[r²SCAN] Ba₃Ir₄Ge₁₆ (I4/mmm, tetragonal), 193Ir nuclear gamma resonance (NGR) spectrum: quadrupole splitting (Ir) = 1.72 mm/s, field gradient Vzz (Ir) = 10.6 ×10²¹ V/m², field gradient's asymmetry (Ir) = 0.54
[r²SCAN with spin–orbit coupling] W₂CrRh₉ (P4/mmm, tetragonal): magnetic anisotropy constant = 1.27 MJ/m³, magnetic anisotropy energy = 1.3 meV per magnetic atom
[G0W0 and the Bethe-Salpeter equation, for the lowest exciton, which may be dark or indirect] Ruddlesden-Popper strontium orthotitanate (I4/mmm, tetragonal), r2SCAN-optimized structure (remark: estimated for the indirect exciton, with the direct one at 3.65 eV): calculated optical gap = 3.36 eV [lab value: band gap 3.33 eV (Ruddlesden-Popper n=1 layered perovskite, tetragonal, powder, UV-Vis diffuse reflectance)]
[r²SCAN+rVV10 with HSE06 band edges] Pbca ZnAs (010) on top of P-4m2 Ga₂AsP (100) [zincblende (110)]: valence offset (film less substrate) = 0.22 eV, conduction offset (film less substrate) = -0.63 eV
[r²SCAN+U shifted to the HSE06 gap] KCe₂InBr₈ (P2/m, monoclinic): refractive index at 589 nm (at 39° from a) = 1.76, refractive index at 589 nm (along b) = 1.82, refractive index at 589 nm (at 41° from c) = 1.88
[r²SCAN+U] Sr₃Cr₂O₇ (Cmce, orthorhombic): net magnetic moment = 0.00 μB per atom
[r²SCAN] HgBeO₂ (I-42d, tetragonal): field gradient Vzz (Hg) = 23.7 ×10²¹ V/m², field gradient's asymmetry (Hg) = 0.00, quadrupole coupling size (Hg) = 221 MHz, highest NQR line (Hg) = 111 MHz
[r²SCAN] IrAuZn2 (Cmmm): quadrupole coupling size (Au) = 334 MHz, highest NQR line (Au) = 169 MHz